Calculated properties

crystal  symmetry  system  theory  remark  result  observed
TaAlB4  Pmmm  -  GGA-PBE  -  density of states within about 0.2 eV of the Fermi energy 0.206 states/eV per atom; Hill shear modulus 138.7 GPa; isotropic Young's modulus in the Voigt–Reuss–Hill (VRH) scheme 350.0 GPa  -
fluorite-type CoSi2  -  +3% biaxial (001) strain at constant perpendicular cell length  GGA-PBEsol  -  density of states within about 0.2 eV of the Fermi energy 0.372 states/eV per atom; mean Fermi velocity ⟨v_F⟩ 7.002 10⁵ m/s; energy relative to the unstrained structure 27.11 meV per atom; average in-plane stress (tensile positive) 10.91 GPa  -
B2 AlRh  Pm-3m  -  r²SCAN+rVV10  -  density of states within about 0.2 eV of the Fermi energy 0.233 states/eV per atom; Hill shear modulus 108.8 GPa; isotropic Young's modulus in the Voigt–Reuss–Hill (VRH) scheme 280.3 GPa; C11 337.6 GPa; C12 161.3 GPa; C44 125.3 GPa  -
NbMoN2  P-6m2  -  GGA-PBEsol  -  density of states within about 0.2 eV of the Fermi energy 0.440 states/eV per atom; mean Fermi velocity ⟨v_F⟩ 4.037 10⁵ m/s; Hill shear modulus 155.0 GPa; isotropic Young's modulus in the Voigt–Reuss–Hill (VRH) scheme 405.8 GPa; C11 609.5 GPa; C12 237.0 GPa  -
Sc2ZnSi  P4/mmm  at 4.5 GPa  GGA-PBEsol  -  density of states within about 0.2 eV of the Fermi energy 0.634 states/eV per atom; mean Fermi velocity ⟨v_F⟩ 2.944 10⁵ m/s  -
WTiS2Se2  P3m1  at 3 GPa  GFN1-xTB (tight binding)  -  density of states within about 0.2 eV of the Fermi energy 0.569 states/eV per atom  -
Hf3Zr2N5  R-3m  (0001) in-plane biaxial strain of -1.5%  SCAN  -  density of states within about 0.2 eV of the Fermi energy 0.317 states/eV per atom  -
SiGe  I-4m2  -  LDA (VWN)  -  density of states within about 0.2 eV of the Fermi energy 0.363 states/eV per atom; mean Fermi velocity ⟨v_F⟩ 13.26 10⁵ m/s  -
ThPb3  Pm-3m  -  r²SCAN+SOC  doubtful  density of states within about 0.2 eV of the Fermi energy 0.795 states/eV per atom; mean Fermi velocity ⟨v_F⟩ 3.951 10⁵ m/s  -
RbFeCl3  P63/mmc  +2% biaxial strain in the (0001) plane, other dimensions held  GGA-PBEsol  -  density of states within about 0.2 eV of the Fermi energy 0.988 states/eV per atom; spin polarisation of the electronic states near the Fermi level -100 %; largest local magnetic moment (spin contribution) 3.467 μB; energy relative to the unstrained structure 2.005 meV per atom; average in-plane stress (tensile positive) 0.788 GPa  unstrained RbFeCl3 (P63/mmc): ordered moment 2 μB (for Fe, 1.6 K, neutron powder diffraction)
V6GaGe  Pm-3  +2% biaxial strain in the (001) plane  GGA-PBE  -  density of states within about 0.2 eV of the Fermi energy 1.507 states/eV per atom; largest local magnetic moment (spin contribution) 0.000 μB  -
MgY2NiAg  Cmmm  -  r²SCAN  doubtful  density of states within about 0.2 eV of the Fermi energy 0.638 states/eV per atom  -
HfCrN  Cmmm  -  GGA-PBE  -  density of states within about 0.2 eV of the Fermi energy 0.821 states/eV per atom; spin polarisation of the electronic states near the Fermi level 10.01 %; largest local magnetic moment (spin contribution) 0.786 μB  -
AgCu2Au  P3m1  (10-10) in-plane biaxial strain of +2.4%  LDA  -  density of states within about 0.2 eV of the Fermi energy 0.286 states/eV per atom; mean Fermi velocity ⟨v_F⟩ 11.63 10⁵ m/s  -
Pb2HfNbO6  P4/mmm  [100] axis strained by -3%, remaining dimensions unchanged  GGA-PBE  -  density of states within about 0.2 eV of the Fermi energy 0.365 states/eV per atom; energy relative to the unstrained structure 14.05 meV per atom; uniaxial stress σ (positive in tension) -11.28 GPa  -
TaSiC2  P6_3mc  -  r²SCAN  -  density of states within about 0.2 eV of the Fermi energy 0.314 states/eV per atom  -
TaVWN3  Amm2  at 1.5 GPa  vdW-DF-cx  -  density of states within about 0.2 eV of the Fermi energy 0.409 states/eV per atom  -
NbTi3C4  Pmmm  (001) in-plane biaxial strain of +2.4%  LDA  doubtful: the k-mesh, or the interpolation on it, may be too coarse  density of states within about 0.2 eV of the Fermi energy 0.262 states/eV per atom  -
Ta2Nb2CN3  P-6m2  -  AM05  doubtful  density of states within about 0.2 eV of the Fermi energy 0.381 states/eV per atom  -
MnVAsSb  P3m1  at 2 GPa  GGA-PBEsol  -  density of states within about 0.2 eV of the Fermi energy 0.788 states/eV per atom; spin polarisation of the electronic states near the Fermi level -15.00 %; largest local magnetic moment (spin contribution) 2.644 μB  -
TaNbC2  P-6m2  (0001) in-plane biaxial strain of -1.5%  GGA-PBE  -  density of states within about 0.2 eV of the Fermi energy 0.825 states/eV per atom; energy relative to the unstrained structure 10.46 meV per atom; average in-plane stress (tensile positive) -9.741 GPa  -
MgSn2Cd2S5  Imm2  -  GGA-PBEsol  -  density of states within about 0.2 eV of the Fermi energy 0.133 states/eV per atom  -
CuAu-type MgIn  -  +2% biaxial (110) strain at constant perpendicular cell length  revTPSS  -  density of states within about 0.2 eV of the Fermi energy 0.408 states/eV per atom; mean Fermi velocity ⟨v_F⟩ 12.69 10⁵ m/s; energy relative to the unstrained structure 5.047 meV per atom; average in-plane stress (tensile positive) 2.049 GPa  -
Mn2SbPb  P-6m2  -1% biaxial strain in the (0001) plane  MS2  -  density of states within about 0.2 eV of the Fermi energy 0.424 states/eV per atom; mean Fermi velocity ⟨v_F⟩ 6.070 10⁵ m/s; spin polarisation of the electronic states near the Fermi level 1.29 %; largest local magnetic moment (spin contribution) 3.508 μB  -